[PBE] intermetallic AgAl (P-6m2): atomic volume = 16.9 Å³/atom [experimental value: AgAl (R-3m): volume = 17.18 Å³/atom (diffraction)]
[LDA (VWN)] rock-salt zirconium(III) nitride: DOS within ~0.2 eV of EF = 0.324 states/eV per atom, mean Fermi velocity ⟨vF⟩ = 10.41 10⁵ m/s
[PBE] rhombohedral cesium trichlorogermanate, under uniaxial strain of -0.75% in the [1-100] direction (remark: without LO-TO splitting): highest Γ-point phonon frequency = 226 cm-1 [experimental value: unstrained CsGeCl3 (R3m): highest zone-centre phonon = 237 cm⁻¹ (powder, unpolarised Raman)]
[PBE+rVV10L] SnSi4Ge5 (Cm) (remark: doubtful: the gap is so narrow that the bands may be inverted): reciprocal of the direction-averaged inverse hole effective mass = 0.117 m0
[PBEsol] Sn2GePb5 (Pmm2): atomic volume = 36.7 Å³/atom
[PBEsol] Ce2BiAlO6 (cerium bismuth aluminum oxide) (P4/mmm): magnetic moment = 0.24 μB/atom
[PBE] GeBiInSe4, ultrathin sheet (remark: doubtful): E_vac − E_VBM = 5.65 eV
[PBE+U] MnTlOF3 (P21): maximum spin magnetic moment on a single atom = 4.290 μB
[PBEsol] Zr2Ti2NbN5 (zirconium titanium niobium nitride) (Immm), under biaxial strain of +3% in the (100) plane, other dimensions fixed: DOS within ~0.2 eV of EF = 0.411 states/eV per atom, ΔE vs. the undeformed cell = 36.74 meV atom⁻¹, mean in-plane stress σ∥ (positive = tensile) = 17.67 GPa
[vdW-DF-C09] intermetallic Ni5Pd3 (I4/mmm): DOS within ~0.2 eV of EF = 1.716 states/eV per atom, electron spin polarization in an energy window around EF = -79.42 %, maximum spin magnetic moment on a single atom = 0.792 μB
[PBE] In3P2As (I-4m2) (remark: without LO-TO splitting): highest Γ-point phonon frequency = 304 cm-1
[LDA] MgZnSn2O6 (R3): bulk modulus B = 172 GPa